Computed values

Calculations on zinc-blende AlP [F-43m] with PBEsol yield a cell length a of 5.471 angstrom, a D$_{calc}$ of 2.351 g/cm³, a mean nearest-neighbour distance of 2.369 angstrom, a shortest P nearest-neighbour distance of 2.369 angstrom and a largest P–ligand distance in the first coordination shell of 2.369 angstrom. When it is measured, a = 5.45 Å (zincblende, 298 K) and the density is 2.4 g/cm³ (cubic, 300 K). Calculations on Sm2CrGa8 [P4/mmm] with PBE yield a cell length a of 4.331 angstrom and a length of lattice vector c of 11.49 angstrom. With PBE, we obtain for monoclinic Ta$_2$NbWO$_8$ [C2/m] a cell length a of 9.960 angstrom, a lattice constant b of 5.698 angstrom, a length of lattice vector c of 4.980 angstrom, a D$_{calc}$ of 9.009 g/cm³, a mean nearest-neighbour distance of 2.016 angstrom and an angle β between the conventional lattice vectors a and c of 90.20 deg. Calculations on orthorhombic PdNiSi$_2$ [Pmn2$_1$] with PBE yield a cell length a of 3.415 angstrom, a lattice constant b of 5.428 angstrom, a length of lattice vector c of 5.918 angstrom, a D$_{calc}$ of 6.699 g/cm³, a mean nearest-neighbour distance of 2.357 angstrom and a shortest Ni nearest-neighbour distance of 2.359 angstrom. With PBE+U, we obtain for monoclinic MnHfNb$_2$O$_8$ [P2] a cell length a of 4.880 angstrom, a lattice constant b of 5.840 angstrom, a length of lattice vector c of 5.174 angstrom and an angle β between the conventional lattice vectors a and c of 91.00 deg. With PBEsol, we obtain for TiGe2O6 [C222] (at 7.5 GPa) a cell length a of 5.115 angstrom, a lattice constant b of 9.402 angstrom, a length of lattice vector c of 6.077 angstrom, a D$_{calc}$ of 3.285 g/cm³, a mean nearest-neighbour distance of 1.723 angstrom and a shortest Ti nearest-neighbour distance of 1.771 angstrom. Calculations on monoclinic zirconia (uniaxially strained by -0.75% along [010]) with PBEsol yield a cell length a of 5.146 angstrom, a lattice constant b of 5.173 angstrom, a length of lattice vector c of 5.317 angstrom, a D$_{calc}$ of 5.868 g/cm³, a mean nearest-neighbour distance of 2.077 angstrom and a shortest Zr nearest-neighbour distance of 2.043 angstrom. When ZrO2 (P21/c) is measured, a = 5.147, b = 5.205, c = 5.319 Å (powder XRD, on the paper's own axes). When unstrained ZrO2 (baddeleyite, P21/c) is measured, the density is 5.89 g/cm³. Calculations on trigonal Pb$_3$S$_2$Se [P$\bar{3}$m1] with PBE yield a cell length a of 4.297 angstrom, a length of lattice vector c of 10.53 angstrom, a D$_{calc}$ of 7.543 g/cm³ and a mean nearest-neighbour distance of 3.025 angstrom. Calculations on NaO [P-62m] with PBEsol yield a cell length a of 6.201 angstrom, a length of lattice vector c of 4.437 angstrom, a D$_{calc}$ of 2.629 g/cm³ and a mean nearest-neighbour distance of 1.940 angstrom. As measured, it has a = 6.22, c = 4.47 Å (hexagonal) and a density of 2.6 g/cm³ (hexagonal). With PBE+U, we obtain for orthorhombic Na$_3$Li$_2$FeO$_4$ [Pmn2$_1$] a cell length a of 7.635 angstrom, a lattice constant b of 5.469 angstrom and a length of lattice vector c of 5.855 angstrom. Calculations on trigonal InGaSb$_2$ [P3m1] with LDA yield a cell length a of 4.435 angstrom, a length of lattice vector c of 21.68 angstrom, a D$_{calc}$ of 5.773 g/cm³ and a mean nearest-neighbour distance of 2.680 angstrom. Calculations on orthorhombic BaSrRu$_2$O$_6$ [Imm2] (at 10 gigapascals) with PBEsol yield a cell length a of 5.480 angstrom, a lattice constant b of 7.752 angstrom, a length of lattice vector c of 5.531 angstrom, a D$_{calc}$ of 7.394 g/cm³, a mean nearest-neighbour distance of 2.067 angstrom and a shortest O nearest-neighbour distance of 1.948 angstrom.